Task: estimate the revPBE+D3 result for Pb3Bi2S6 [Cmcm].
Answer: calculated band-gap energy 0.7 eV

Q: What does r2SCAN0 give for orthorhombic OsB2 [Pmmn]?
A: The elastic constant C33 is 836 GPa, the elastic constant C44 is 206 GPa and the elastic constant C66 is 227 GPa.

Q: What does vdW-DF3-opt2 give for fluorite thorium(IV) oxide?
A: The lattice parameter a is 5.594 Å.
Experimentally, it has a = 5.6 Å.

Task: estimate the r2SCAN result for orthorhombic diantimony trisulfide.
Answer: atomization energy per atom 3.08 eV/atom
In experiments on Sb2S3 (Pnma), the cohesive energy is 3.12 eV per atom (heats of formation).

Task: estimate the HSE06 result for α-stannous sulfide.
Answer: lattice parameter a 11.372 Å, length of lattice vector b 3.957 Å and unit cell dimension c 4.493 Å
Measurements on it find a = 11.2, b = 3.987, c = 4.334 Å (diffraction, on the paper's own axes).

Task: estimate the PET-OMat (a learned potential that was trained on PBE), at its own relaxed structure and not DFT's result for HfAu3 [Pmmn].
Answer: formation energy per atom -0.5 eV/atom

Q: What does r2SCAN0 give for Heusler Ru2HfSn [Fm-3m]?
A: The calculated minimum vertical gap between the valence and conduction bands is 1.10 eV.

Task: estimate the BEEF-vdW result for CdI2-type titanium(II) chloride.
Answer: m_spin(Ti) 1.42 μB

Task: estimate the rVV10 result for Mo2BC (molybdenum boron carbide) [Cmcm].
Answer: G_iso 179 GPa, Young's modulus of a randomly oriented polycrystal 449 GPa, ν_iso 0.255, elastic constant C11 507 GPa, elastic constant C12 199 GPa and elastic constant C13 205 GPa
Measurements on it find a Young's modulus of 460 GPa (orthorhombic).

Q: What does r2SCAN give for spinel CdCr2Se4 [Fd-3m]?
A: The m_spin(Cr) is 2.95 μB.

Task: estimate the rev-vdW-DF2 result for Gd3Ga5O12 [Ia-3d].
Answer: P-wave velocity 6.16 km/s, shear sound velocity 3.37 km/s and θD 488 K
As measured, Gd3Ga5O12 (Ia-3d) has a longitudinal speed of sound of 6.393 km/s (garnet, single crystal, 298 K, Hill average of single-crystal constants, adiabatic, ultrasonic pulse), a transverse speed of sound of 3.529 km/s (garnet, single crystal, 298 K, Hill average of single-crystal constants, adiabatic, ultrasonic pulse) and a Debye temperature of 512 K (garnet, single crystal, from elastic constants, from measured elastic constants, Brillouin scattering).

Q: What does revTPSS give for cubic Laves phase lanthanum dialuminide [Fd-3m]?
A: The V/N is 22 Å^3/atom.

Task: estimate the optB86b-vdW result for gray arsenic [R-3m].
Answer: bulk modulus B 49 GPa
Experimentally, As (R-3m) has a bulk modulus of 63.1 GPa (298 K).

Task: estimate the HSE06+D3 result for YAg2 [I4/mmm].
Answer: formation energy per atom -0.3 eV/atom
Experimentally, it has a formation enthalpy of -79.8 kJ/mol (high-temperature direct synthesis calorimetry).

Q: What does B3LYP give for 1T-zirconium(IV) selenide [P-3m1] (remark: it relaxed far from the starting structure; the highest polar mode's)?
A: The frequency of the q = 0 transverse optical mode is 251 cm⁻¹.

Task: estimate the PET-OMat (a learned potential that was trained on PBE), at its own relaxed structure and not DFT's result for GdSi (gadolinium monosilicide) [Pnma].
Answer: V/N 22 Å^3/atom
Measurements on GdSi (Pnma) find a volume of 22.12 Å³/atom (diffraction).

Q: What does G0W0@r2SCAN give for La2ZrS5 [Pnma] (on the r2SCAN structure)?
A: The calculated minimum vertical gap between the valence and conduction bands is 2.30 eV.

Task: estimate the LDA result for calcite-type manganous carbonate.
Answer: formation energy per atom -1.6 eV/atom
In the lab, it shows a formation enthalpy of -889.3 kJ/mol (rhodochrosite, 298 K).

Q: What does HSE06 give for Rb4Ge(P2S6)2 [C2/c] (on the r2SCAN+rVV10 structure)?
A: The calculated band-gap energy is 3.2 eV.
As measured, Rb4Ge(P2S6)2 (monoclinic) has a band gap of 3.0 eV.

Task: estimate the r2SCAN result for NiB [Cmcm].
Answer: atomization energy per atom 5.67 eV/atom

Task: estimate the PET-OMat (a learned potential that was trained on PBE), at its own relaxed structure and not DFT's result for cubic CaZrO3 [Pm-3m].
Answer: formation energy per atom -3.1 eV/atom
Measurements on CaZrO3 (Pnma) find a formation enthalpy of -1776 kJ/mol (powder, 298.15 K, hydrofluoric acid solution calorimetry).

Task: estimate the rVV10 result for Bi3O4Cl [C2/c].
Answer: formation energy per atom -1.4 eV/atom

Task: estimate the r2SCAN+rVV10 with independent particles and HSE06's gap, at long wavelengths result for Sr2CuO2Br2 [I4/mmm] (on the r2SCAN+rVV10 structure).
Answer: refractive index n 2.01 and optical birefringence 0.227

Q: What does HSE06 give for α-FeP4 [P21/c] (on the r2SCAN structure)?
A: The calculated band-gap energy is 2.0 eV.
In experiments on it, the band gap is 0.32 eV (monoclinic, 300 K, thermal gap, twice the resistivity activation energy, resistivity vs temperature).

Q: What does LDA give for InBr (indium monobromide) [Cmcm]?
A: The V/N is 29 Å^3/atom.
In the lab, it shows a volume of 32.67 Å³/atom (diffraction).

Q: What does vdW-DF-cx give for MgCu2-type TmPt2 (remark: 4f moments left out)?
A: The magnetization M is 0.0 μ_B/atom.

Q: What does PBE give for Fe2MnGa [Fm-3m]?
A: The V/N is 12 Å^3/atom.

Q: What does r2SCANh give for BaHgS2 [Pmc21]?
A: The calculated minimum vertical gap between the valence and conduction bands is 2.06 eV.

Q: What does vdW-DF2 give for LaTe3 (lanthanum tritelluride) [Cmcm]?
A: The V/N is 37 Å^3/atom.

Task: estimate the optB88-vdW result for LuMnO3 (lutetium manganite) [P63cm].
Answer: formation energy per atom -2.9 eV/atom

Task: estimate the r2SCANh result for grossular garnet Ca3Al2Si3O12.
Answer: low-frequency dielectric constant 8
Measurements on it find a static permittivity of 8.53 (grossular, 298 K).

Q: What does vdW-DF2 give for Ti3O5(OH)2 (protonated trititanate) [C2/m]?
A: The lattice parameter a is 16.396 Å, the length of lattice vector b is 3.782 Å, the unit cell dimension c is 9.702 Å and the interaxial angle β is 98.59 deg.